1. monoclinic HfWO4 (space group P2_1), neutral point defect V(O) (site 3 of 4), 24-atom host supercell, chemical potentials taken from the elemental phases: WC (remark: doubtful: it includes the strain energy of another functional's geometry) ΔEf 5.50 eV
2. trigonal ordered Ge0.5Si0.5C (space group P3m1), neutral point defect H(i), supercell of 36 atoms: GGA-PBEsol largest host-atom relaxation distance 0.441 Å
3. monoclinic Pb2Si4C5Ge (space group Pm): PET-MAD-S 1.6 (machine-learned potential) Debye temperature ΘD from the average sound velocity 492.0 K
4. monoclinic SiGe2N4 (space group P2_1/m), (010) face, 7.6 Å thick layer: BLYP VBM depth below vacuum 5.68 eV
5. orthorhombic ordered Si0.5Ge0.5O2 (space group Cmmm): r²SCAN GH 183.2 GPa, Young's modulus E in the Hill approximation 451.9 GPa
6. trigonal In2GaP3 (space group P3m1), neutral point defect V(P) (site 6 of 6), 36-atom host supercell, chemical potentials taken from the elemental phases: GGA-PBEsol ΔEf 3.19 eV
7. ScSb, (001)-oriented film, thickness ≈ 12 Å, Lu substituted for the outermost Sc: GGA-PBEsol WF 4.12 eV
8. rhombohedral CaMgS2 (space group R-3m), point defect Cu(Mg), substituted fraction x = 1/7: GGA-PBE net μ_spin per cell 1 Bohr magnetons, largest local spin magnetic moment μ_spin 0.419 Bohr magnetons
9. cubic ZnIn2S4 (space group Fd-3m), neutral point defect V(In), supercell of 28 atoms: DFT-LDA mean radial displacement of the defect's first coordination shell (positive outward) -0.112 Å, largest host-atom relaxation distance 0.256 Å
10. monoclinic ordered Zn0.25Cd0.75S0.5Se0.5 (space group Pm): GGA-PBE (remark: doubtful) direction-averaged optical dielectric constant 7.560, static refractive index n(0) averaged over directions 2.749
11. hexagonal ordered Hf0.5Ti0.5N (space group P-6m2): RPBE (remark: doubtful: it includes the strain energy of another functional's geometry) ΔHf -1.43 eV/atom
12. hexagonal SrFCl (space group P6_3/mmc), (11-20) face, 4.1 Å thick layer: PBE+D3 VBM depth below vacuum 7.25 eV
13. Th2SbO2I (space group P4mm), Se substituting for I, 1 in 4: GGA-PBEsol a-axis length 4.096 Å, lattice parameter c 7.498 Å, mean distance between the dopant and its 13 nearest neighbours 3.356 Å, relative change in volume per atom -2.035 %
14. trigonal ordered Si0.5Sn0.5 (space group P3m1), (11-20) face, 6.4 Å film with H-terminated surfaces: DFT-LDA VBM depth below vacuum 4.81 eV
15. tetragonal BSbO4 (space group I-4), (100) face, 12.0 Å thick layer: HSE06@PBE electron affinity χ 3.54 eV
16. triclinic CuV2O6 (space group P-1): GGA-PBEsol ΔHf -1.96 eV/atom
17. In4Al2As5Sb (space group Cm), neutral As vacancy (site 4 of 5), 36-atom cell: HSE computed widest DOS gap near the Fermi level EF 0.663 eV, computed E_gap (HOMO-LUMO) 0.000 eV, largest local spin magnetic moment μ_spin 0.048 Bohr magnetons
18. tetradymite-type Sb2SeTe2, neutral point defect V(Se), supercell of 35 atoms: PBE0 (remark: doubtful: the step to a band edge, which was taken from another method's bands, may not hold here) computed widest DOS gap near the Fermi level EF 1.089 eV, computed E_gap (HOMO-LUMO) 1.089 eV [lab value: undoped Sb2SeTe2 (R-3m): band gap 0.34 eV (296 K, optical transmission)]
19. tetragonal Cu2As (space group P4/nmm): PBEsol+D3(BJ) computed electronic band gap 0.00 eV
20. monoclinic Be6TeS5 (space group Cm): GGA-PBEsol mean S–neighbor distance (4 nearest neighbors) 2.118 Å, mean Te–neighbor distance (4 nearest neighbors) 2.353 Å
21. HfTaSe4 (space group P2/m), sheet, 2 layers: r2SCAN+D3(BJ)-ATM cleavage energy Ecl 0.33 J m⁻²
22. beta-NaS (space group P63/mmc), (11-20) surface, 6.7 Å film: GGA-PBEsol surface energy γ 0.43 J m⁻²
23. monoclinic TaSi3C2Ge2 (space group Pm): GGA-PBE D(E) averaged from about 0.4 eV below to about 0.4 eV above EF 0.216 states/eV per atom
24. trigonal ordered W0.5Mo0.5S1.5Se0.5 (space group P3m1), neutral point defect V(Mo), supercell of 24 atoms: PBE+D3(BJ) mean radial displacement of the defect's first coordination shell (positive outward) -0.053 Å, largest host-atom relaxation distance 0.097 Å
25. CsLiTeO4 (space group I-4), (100) surface, 6.0 Å film: HSE06@PBE VBM depth below vacuum 7.66 eV
26. BiSb3Se6, point defect Ti(Sb) (site 1 of 3) in a sheet, substituted fraction x = 1/6: DFT-LDA (remark: doubtful: the moment doesn't fit the electron count, so bands are partly filled on this k-mesh) computed widest DOS gap near the Fermi level EF 0.706 eV, computed E_gap (HOMO-LUMO) 0.000 eV
27. delafossite AgInO2 (space group R-3m), neutral point defect Ag(In), supercell of 28 atoms: GGA-PBE net μ_spin per cell 2 Bohr magnetons, largest local spin magnetic moment μ_spin 0.628 Bohr magnetons
28. SnSi2Ge3 (space group P3m1), (11-20) surface, 6.1 Å film, hydrogen-capped: PET-OMAD-S (machine-learned potential) surface energy referenced to the bulk and molecular H2 0.217 J m⁻²
29. C16 Al2Cu, neutral point defect N(i), supercell of 24 atoms: r²SCAN largest host-atom relaxation distance 0.127 Å
30. trigonal Cd2MgSeTe2 (space group P3m1): GLLB-SC computed electronic band gap 1.17 eV
31. half-Heusler TiPtGe (space group F-43m): GGA-PBE a-axis length 5.987 Å [lab value: a = 5.935 Å (powder, diffraction)]
32. hexagonal MoP (space group P6_3/mmc), point defect C(P), x_C = 6.25%: GGA-PBEsol D(E) averaged from about 0.4 eV below to about 0.4 eV above EF 0.424 states/eV per atom